[rev-vdW-DF2] MoSe2 (R-3m): heat of formation = -0.46 eV atom⁻¹ [observed: MoSe2 (P63/mmc): formation enthalpy = -234.2 kJ/mol (powder, 298.15 K, fluorine-combustion calorimetry)]
[LDA] Ru4W (I4/m), at the lattice parameters of WAl4: density of electronic states g(E) within roughly 0.2 eV on either side of the Fermi level = 1.203 states/eV per atom